Calculated properties

## SnGeSe2 (space group P21/m), two-dimensional crystal, 2 monolayers
DFT (PBE) results
computed direct band gap: 0.883 eV

## α-cristobalite SiO2 (space group P41212), (100) surface, 5.0 Å film
PBE0@PBE results
computed direct band gap: 8.543 eV
experiment: bulk SiO2 (P42/mnm): optical gap 8.75 eV (single crystal, 290 K, optical absorption threshold)

## ferroelectric NaNO2
r2SCAN meta-GGA results
computed direct band gap: 2.953 eV
experiment: optical gap 3.14 eV (single crystal, 298 K, approximate, optical absorption edge)

## NaSnN (space group P63mc), (11-20) surface, 5.0 Å film
HSE06 hybrid DFT results
computed direct band gap: 1.034 eV

## (11-20) MgHgZn3S5 surface (space group R3m), 7.8 Å thick layer
DFT (PBEsol) results
computed direct band gap: 1.899 eV

## PbHgTe2 (space group R3m), sheet, 3 layers
HSE06@PBE results
computed direct band gap: 0.786 eV

## (100) HfZrO4 surface (space group P21), 10.1 Å thick layer
DFT (PBE) results
computed direct band gap: 3.481 eV

## nantokite (CuCl)
SCAN results
computed direct band gap: 0.814 eV
experiment: band gap 3.31 eV

## ZrO2, (001) slab, with a thickness of about 14 Å
GLLB-SC results
computed direct band gap: 6.341 eV

## Sb2O3 (space group Pccn), (001) surface, 10.8 Å film
PBEsol+D3(BJ) results
computed direct band gap: 1.955 eV
experiment: bulk Sb2O3 (Pccn): band gap 3.32 eV (powder, UV-Vis diffuse reflectance)

## tetragonal scheelite BiVO4 (space group I41/a)
DFT (PBEsol) results
computed direct band gap: 2.139 eV

## (110) β-Y2Si2O7 surface (space group C2/m), 16.1 Å thick layer
HSE06@PBE results
computed direct band gap: 5.970 eV

## 4H-SnS2, two-dimensional crystal, 4 monolayers
PBE+D3 results
computed direct band gap: 1.472 eV
experiment: bulk SnS2 (CdI2 type (C6), P-3m1): smallest direct gap 2.88 eV (direct transition, optical absorption)

## cerussite (PbCO3) (space group Pnma), (010) facet, 5.2 Å thick layer
WC results
computed direct band gap: 3.756 eV
experiment: bulk PbCO3 (Pnma): band gap 4.4 eV

## (010) YSc4N5 surface (space group Immm), 4.6 Å thick layer
DFT (PBE) results
computed direct band gap: 0.515 eV

## (11-20) GaAlSb2 surface (space group R3m), 4.4 Å thick layer
PBE0@PBE results
computed direct band gap: 2.591 eV

## 2H-SiC (space group P63mc), (10-10) surface, 5.3 Å film, hydrogen-capped
HSE06@PBE results
computed direct band gap: 4.653 eV
experiment: bulk SiC (3C, F-43m): smallest direct gap 6.0 eV (298 K)

## (11-20) Al2PAs surface (space group R3m), 7.9 Å thick layer
HSE06@PBE results
computed direct band gap: 2.289 eV

## HfO2 (space group Pbca)
vdW-DF-cx results
computed direct band gap: 3.903 eV
experiment: HfO2 (phase not stated): smallest direct gap 5.9 eV

## (11-20) Ga5P4As surface (space group R3m), 3.9 Å thick layer
DFT (PBEsol) results
computed direct band gap: 1.933 eV
experiment: GaP0.8As0.2 (alloy, F-43m): smallest direct gap 2.44 eV (polycrystal, 1e+17 carriers per cm³, 300 K, electroreflectance)

## MgZnSSe (space group P3m1), (11-20) surface, 8.1 Å film
DFT-LDA results
computed direct band gap: 2.533 eV

## (110) MgZnO2 surface (space group P4/mmm), 6.4 Å thick layer
PBE+D3 results
computed direct band gap: 2.712 eV
experiment: MgZnO2 (alloy, P63mc): band gap 4.5 eV (film)

## ScNbP2Br2 (space group Pm), two-dimensional crystal, 1 monolayer
GLLB-SC results
computed direct band gap: 2.058 eV

## In2SeS (space group R3m)
HSE06@PBE results
computed direct band gap: 1.011 eV

## (11-20) MgZnSe2 surface (space group P3m1), 8.3 Å thick layer
HSE06@PBE results
computed direct band gap: 3.256 eV

## (010) orthorhombic MgSiN2 surface (space group Pna21), 9.7 Å thick layer
HSE06@PBE results
computed direct band gap: 4.368 eV
experiment: MgSiN2 (Pna21): smallest direct gap 6.35 eV (film, optical transmittance)

## (001) rock salt SnSe surface, 15.0 Å thick layer
r2SCAN meta-GGA results
computed direct band gap: 0.255 eV
experiment: bulk SnSe (orthorhombic (GeS-type, Pnma)): smallest direct gap 1.07 eV (single crystal, 20 K, photoreflectance)

## Sn2BiSb3Te8 (space group Cm)
HSE06@PBE results
remark: doubtful: the step to a band edge, which was taken from another method's bands, may not hold here
computed direct band gap: 0.294 eV

## corundum (Al2O3)
DFT (PBEsol) results
computed direct band gap: 5.833 eV
experiment: band gap 8.8 eV

## LaYO3 (space group P3m1)
HSE06@PBE results
computed direct band gap: 6.225 eV

## rock-salt CaSe (space group Fm-3m)
DFT (PBE) results
computed direct band gap: 2.985 eV
experiment: smallest direct gap 4.9 eV (NaCl structure, 2 K, at X)

## AlNbAs2Br2 (space group Pm), two-dimensional crystal, 2 monolayers
WC results
computed direct band gap: 0.473 eV